First-principles data

compound; space group; system; functional; remark; result; experiment
trigonal Ga3PAs2; No. 156; -3% [1-100] uniaxial strain, lateral dimensions fixed; HSE06@PBE; -; calculated smallest direct gap 1.534 eV; -
GeO; P4/nmm; at 1 GPa; LDA (VWN); -; calculated smallest direct gap 1.712 eV; -
monoclinic W2Mo2S3Te5; No. 6; -; PBE+D3(BJ); -; volume 22 Å³/atom; -
rutile SnO2; No. 136; Imma input geometry; PBE; -; "shear modulus (Hill average) 84.32 GPa; Young's modulus (Hill average) 217.4 GPa; elastic constant C11 209.6 GPa; elastic constant C12 140.4 GPa; elastic constant C13 128.0 GPa; elastic constant C33 376.6 GPa"; shear modulus = 101.7 GPa, Young's modulus = 236 GPa (298 K), C11 = 261.7 GPa (single crystal), C12 = 177.2 GPa (cassiterite (rutile structure), 298 K), C13 = 155.5 GPa (cassiterite (rutile structure), 298 K), C33 = 449.6 GPa (single crystal)
B2NP; R3m; -; r2SCAN; doubtful: it includes the strain energy of another functional's geometry; formation energy -0.3 eV/atom; -
KCo2Zn9; P6/mmm; at 6 GPa; r2SCAN; -; volume 14 Å³/atom; -
trigonal MoReS3Se; No. 156; +3% [1-100] uniaxial strain, lateral dimensions fixed; PBE+D3(BJ); -; "mean distance to the nearest neighbour 2.417 Å; shortest distance from Re to its first shell of neighbours 2.361 Å; longest distance from Re to its first shell of neighbours 2.591 Å"; -
GeBi2Te4; -; 2D sheet, +2% in-plane biaxial strain; PBEsol; without LO-TO splitting; highest zone-center phonon 149 cm-1; -
cubic CsTlF3; No. 221; -; SevenNet-0 (machine-learned potential); -; lowest optical phonon at the zone centre (negative if imaginary) 47.03 cm⁻¹; -
tetragonal PdCo3; No. 123; -; SCAN; -; magnetic moment 1.5 μB/atom; -
orthorhombic MgZn2Te3; No. 44; -; PBEsol; -; hole mass (harmonic mean over directions) 0.247 m_e; -
orthorhombic NbW2Mo; No. 44; shear strain of +1.8% between the [001] and [100] directions; LDA; -; density of states within about 0.2 eV of the Fermi level 0.435 states/eV per atom; -
cubic perovskite CsMgF3; -; -; GW (G0W0@PBE); -; calculated smallest direct gap 10.22 eV; -
cubic CuAl2O4; No. 227; -; PBEsol; -; volume 9 Å³/atom; volume = 9.40 Å³/atom (diffraction)
tetragonal Hf2Cd; No. 139; -; PBE; -; lowest optical phonon at the zone centre (negative if imaginary) 81.00 cm⁻¹; -
rhombohedral La2NP; No. 166; -; PET-MAD-S 1.6 (machine-learned potential); -; bulk modulus 95 GPa; -
SnGe2SiO8; Cmmm; -; HSE06@PBE; -; calculated band gap 3.7 eV; -
rutile GeO2; P42/mnm; +2.25% shear strain between [100] and [001]; PBE; -; calculated band gap 1.2 eV; unstrained GeO2 (rutile, P42/mnm): band gap = 4.68 eV (10 K, optical absorption)
hexagonal Ru4SiGe; No. 187; -; PW91; doubtful: it includes the strain energy of another functional's geometry; formation energy 0.0 eV/atom; -
tetragonal Fe; No. 139; ε_biax = -3% in the (100) plane; PBE; -; "density of states within about 0.4 eV of the Fermi level 1.302 states/eV per atom; largest spin moment on one atom 1.336 μB; mean in-plane stress, positive in tension -16.48 GPa"; unstrained Fe (γ (fcc)): ordered moment = 0.7 μB (for Fe, precipitates in fcc copper, 1.5-4.6 K, neutron diffraction)
orthorhombic ZnCoTe2; No. 47; -; PBEsol; -; "density 7.882 g/cm³; mean distance to the nearest neighbour 2.712 Å; lattice constant a 3.827 Å; lattice constant b 3.843 Å; lattice constant c 5.437 Å; mean distance from the Co site to its 6 nearest neighbours 2.714 Å"; -
tetragonal Fe2Co3; No. 139; -; PBE; -; volume 11 Å³/atom; -
cubic Mn; No. 225; P = 8 GPa; PBE; doubtful; "lattice constant a 3.478 Å; density 8.677 g/cm³; mean distance to the nearest neighbour 2.459 Å; shortest distance from Mn to its first shell of neighbours 2.459 Å; longest distance from Mn to its first shell of neighbours 2.459 Å; change in volume -2.611 %"; Mn (cubic allotrope) at ambient pressure: density = 7.26 g/cm³
orthorhombic Ta2O5; No. 25; -; PBE; -; calculated band gap 2.2 eV; Ta2O5 (phase not stated): band gap = 3.9 eV
Cu2ZnTiSe4; I-42m; -; PBE; doubtful: it includes the strain energy of another functional's geometry; formation energy -0.6 eV/atom; -
orthorhombic CrGaF5; No. 71; ε_biax = +4.5% in the (010) plane; PBE; -; "density of states within about 0.2 eV of the Fermi level 0.166 states/eV per atom; spin polarisation near the Fermi level 100 %; largest spin moment on one atom 3.753 μB"; -
monoclinic InGa5P6; No. 8; -; PBE0@PBE; -; calculated band gap 2.6 eV; -
rhombohedral Hf4ZrCN4; No. 160; -; PET-OMat-S (machine-learned potential); -; formation energy -1.7 eV/atom; -
orthorhombic AlB3N4; No. 44; P = 1.5 GPa; GFN1-xTB (tight binding); -; calculated smallest direct gap 1.312 eV; -
alpha-PbO; No. 129; -; PBE+D3(BJ); -; volume 20 Å³/atom; volume = 19.84 Å³/atom (diffraction)
hexagonal AlBNSb; No. 187; -; HSE06; doubtful: the step to a band edge, which was taken from another method's bands, may not hold here; calculated smallest direct gap 0.586 eV; -
orthorhombic SnGeSi2O8; No. 38; -; PBE; -; electron effective mass 0.29 m_e; -